{"compound": "MoTi2C2Si", "space_group": "#186", "method": "LAK", "N(E) within ~0.4 eV of EF [states/eV per atom]": 0.317}
{"compound": "Ag2AuIr", "space_group": "#25", "method": "PET-OMat-S (machine-learned potential)", "bulk modulus B0 [GPa]": 149}
{"compound": "SiGe2N4", "space_group": "#11", "system": "+2% isotropic strain within the (010) plane", "method": "HSE06@PBE", "calculated Eg [eV]": 3.95}
{"compound": "HfGeTi2O8", "space_group": "#25", "method": "MACE-MPA-0+D3(BJ) (machine-learned potential)", "mean atomic volume [Å^3/atom]": 11.6}
{"compound": "cubic BaTiO3", "space_group": "Pm-3m", "expt.": "BaTiO3 (P4mm): formation enthalpy = -1659.8 kJ/mol (298 K)", "method": "r2SCAN", "remark": "doubtful: it includes the strain energy of another functional's geometry", "ΔHf [eV atom⁻¹]": -3.36}
{"compound": "InGaAsSb", "space_group": "#160", "method": "LDA", "D_calc [g/cc]": 5.729, "average distance from each atom to its closest neighbor [angstrom]": 2.580, "unit-cell parameter a [angstrom]": 4.262, "unit-cell parameter c [angstrom]": 21.07, "average nearest-neighbor distance at the 4-coordinate In site [angstrom]": 2.678}
{"compound": "Ni3HoGe7", "space_group": "#167", "method": "PBE", "ΔHf [eV atom⁻¹]": -0.27}
{"compound": "CdHgSTe", "space_group": "#160", "system": "-0.75% isotropic strain within the (10-10) plane", "method": "PBEsol", "unit-cell parameter a [angstrom]": 4.378, "unit-cell parameter c [angstrom]": 21.30, "D_calc [g/cc]": 6.713, "average distance from each atom to its closest neighbor [angstrom]": 2.606, "shortest bond length from Te to its first coordination sphere [angstrom]": 2.754, "longest Te bond length in the first coordination shell [angstrom]": 2.802}
{"compound": "C3Si", "space_group": "#156", "method": "PBEsol", "mean atomic volume [Å^3/atom]": 8.1}
{"compound": "Hg4SSeTe2", "space_group": "#156", "method": "r2SCAN", "D_calc [g/cc]": 7.652, "average distance from each atom to its closest neighbor [angstrom]": 2.699, "unit-cell parameter a [angstrom]": 4.473, "unit-cell parameter c [angstrom]": 14.64, "average nearest-neighbor distance at the 4-coordinate Hg site [angstrom]": 2.744}
{"compound": "lithium nickel vanadate", "space_group": "#74", "method": "PBE+U", "magnetic moment per atom [μB/atom]": 0.00}
{"compound": "IrPdSi2", "space_group": "Pmm2", "method": "PBEsol", "remark": "doubtful: it includes the strain energy of another functional's geometry", "ΔHf [eV atom⁻¹]": -0.58}
{"compound": "ditantalum pentoxide", "space_group": "#59", "system": "+2% isotropic strain within the (100) plane", "expt.": "unstrained Ta2O5 (Pmmm): volume = 12.73 Å³/atom (diffraction)", "method": "PET-MAD-S 1.6 (machine-learned potential)", "mean atomic volume [Å^3/atom]": 14.2}
{"compound": "In3Sc2YN6", "space_group": "#12", "system": "+1.5% isotropic strain within the (010) plane", "method": "PBE", "hole eff. mass (directional harmonic avg.) [mₑ]": 0.569}
{"compound": "Zn2ScAl3O8", "space_group": "R-3m", "system": "-0.8% biaxial strain in the (0001) plane", "method": "PBEsol", "unit-cell parameter a [angstrom]": 5.736, "unit-cell parameter c [angstrom]": 14.68, "D_calc [g/cc]": 4.581, "average distance from each atom to its closest neighbor [angstrom]": 1.936, "shortest bond length from Sc to its first coordination sphere [angstrom]": 2.063, "longest Sc bond length in the first coordination shell [angstrom]": 2.063}
{"compound": "zinc blende boron monophosphide", "space_group": "#216", "expt.": "Poisson's ratio = 0.19, Knoop hardness = 3200 kgf/mm², or 31.38 GPa (100 g load), Debye temperature = 985 K", "method": "LAK", "Poisson's ratio (Hill)": 0.102, "Vickers hardness (empirical model) [GPa]": 27.46, "polycrystalline P-wave velocity [km s⁻¹]": 11.82, "shear sound speed (polycrystalline) [km s⁻¹]": 7.868, "θD^el [K]": 1125}